DFT results

GGA-PBEsol run on MgCu2ZnGa2 (P-3m1) finished: density of states within about 0.2 eV of the Fermi energy = 0.266 states/eV per atom, directionally averaged bare plasma frequency = 7.916 eV, unscreened plasma energy in the basal plane = 7.770 eV, intraband plasma energy for polarisation parallel to the c axis = 8.200 eV, direction-averaged ρλ = 9.169 10⁻¹⁶ Ω m², ρλ figure of merit for basal-plane transport = 9.456 10⁻¹⁶ Ω m²
r2SCAN+D3(BJ)-ATM run on CdZrO3 (Pnma) (remark: doubtful) finished: hole effective mass mh* harmonically averaged over directions = 4.505 m_0
r²SCAN run on RbSrIrH₆ (rubidium strontium iridium hydride) (F-43m, No. 216), at the lattice parameters of CsSrIrH₆ finished: average nearest-neighbour interatomic distance = 1.956 Å, mean Rb-site bond distance (CN = 12) = 2.917 Å
GGA-PBEsol run on CsNaAsH (P3m1) finished: formation energy per atom = -0.36 eV/atom
PET-MAD-S 1.6 (machine-learned potential) run on ordered Sc₀.₆₂₅Al₀.₃₇₅N (R-3m, No. 166) finished: bulk modulus B = 216 GPa
r²SCAN run on In₃Pd₃Pt₃Sc₂Zr (Imm2, No. 44), +1% (100) biaxial strain finished: atomic volume = 17.8 Å³/atom
optB88-vdW run on PdIrGe (palladium iridium germanide) (P6₃mc, No. 186) finished: formation energy per atom = -0.15 eV/atom
r²SCAN run on ScRhAu₂ intermetallic (P4/mmm, No. 123), -3% uniaxial deformation along [110] (remark: doubtful) finished: energy relative to the unstrained structure = 7.325 meV atom⁻¹
DFT-LDA run on WRh₂Al intermetallic (I4/mmm, No. 139), at the lattice parameters of TaRh₂Al finished: density of states within about 0.2 eV of the Fermi energy = 0.959 states/eV per atom, mean Fermi speed = 2.811 10⁵ m/s
CAM-B3LYP run on ordered Cd₀.₈Hg₀.₂S (I-4m2, No. 119) finished: theoretical minimum direct energy gap = 4.189 eV
DFT-LDA run on ordered Ta₀.₅Nb₀.₅Pt (C2/m, No. 12) (remark: doubtful: it includes the strain energy of another functional's geometry) finished: formation energy per atom = -0.66 eV/atom
GGA-PBEsol run on CdHg₂Zn₃S₆ (cadmium mercury zinc sulfide) (P3m1, No. 156) finished: lowest q = 0 optical phonon frequency ν_opt (minus sign if imaginary) = 20.19 cm⁻¹, κL perpendicular to c at 300 K = 2.137 W/(m K)
GGA-PBEsol run on Mo3As2P (R32) finished: bulk modulus B = 213 GPa
HISS+SOC run on PbCaSO₆ (P312, No. 149) finished: theoretical bandgap energy = 4.44 eV
PET-OMat-S (machine-learned potential) run on TaGe₂ (tantalum germanide) (I4/mmm, No. 139) finished: atomic volume = 16.5 Å³/atom [expt.: TaGe2 (P6222): volume = 15.79 Å³/atom (diffraction)]
HSE run on A15 SnTa₃, -1% uniaxial deformation along [111] (remark: doubtful: the k-mesh, or the interpolation on it, may be too coarse) finished: density of states within about 0.2 eV of the Fermi energy = 0.831 states/eV per atom